formula  symmetry  case  expt.  theory  remark  result
Hf6CoGa2  P-62m  at 4 GPa  -  LDA  -  DOS within ~0.2 eV of E_F 1.049 states/eV per atom
Rh3Ni  P63/mmc  at 8 GPa  -  PBEsol+SOC  -  DOS within ~0.2 eV of E_F 1.474 states/eV per atom; highest spin moment of any atom 0.826 μB; magnitude of the largest atomic orbital magnetic moment 0.040 μB
Ni3P2  P-4m2, no. 115  ε = +3% along [100], all other strain components zero  -  TM  -  DOS within ~0.2 eV of E_F 0.784 states/eV per atom
Mn3N2  I4/mmm, no. 139  under uniaxial strain of +1.5% in the [001] direction  unstrained Mn3N2 (I4/mmm): ordered moment = 3.4 μB (for Mn, 11 K, neutron powder diffraction)  r2SCAN  not the ground state  DOS within ~0.2 eV of E_F 0.532 states/eV per atom; spin polarization ratio near the Fermi energy 5.11 %; highest spin moment of any atom 3.185 μB
Hf2GaC  R3m  -  -  AM05  doubtful: the average over energy may be far from the value at the Fermi level itself, and can even change the other way  DOS within ~0.2 eV of E_F 0.275 states/eV per atom
Cu3Ge  Pm-3m, no. 221  +1.5% [001]/[110] shear strain  -  PBEsol  -  DOS within ~0.2 eV of E_F 0.310 states/eV per atom; mean Fermi velocity ⟨v_F⟩ 9.808 10⁵ m/s; energy relative to the unstrained structure 0.637 meV/atom; shear stress τ 1.077 GPa
Zn3FeLu4  P4/mmm, no. 123  in the unit cell of Sc4FeZn3  -  LDA  -  DOS within ~0.2 eV of E_F 0.783 states/eV per atom
Ni3Fe2Mn2  R3m, no. 160  external pressure of 15 GPa  -  BEEF-vdW  -  DOS within ~0.2 eV of E_F 1.415 states/eV per atom; spin polarization ratio near the Fermi energy -5.28 %; highest spin moment of any atom 1.739 μB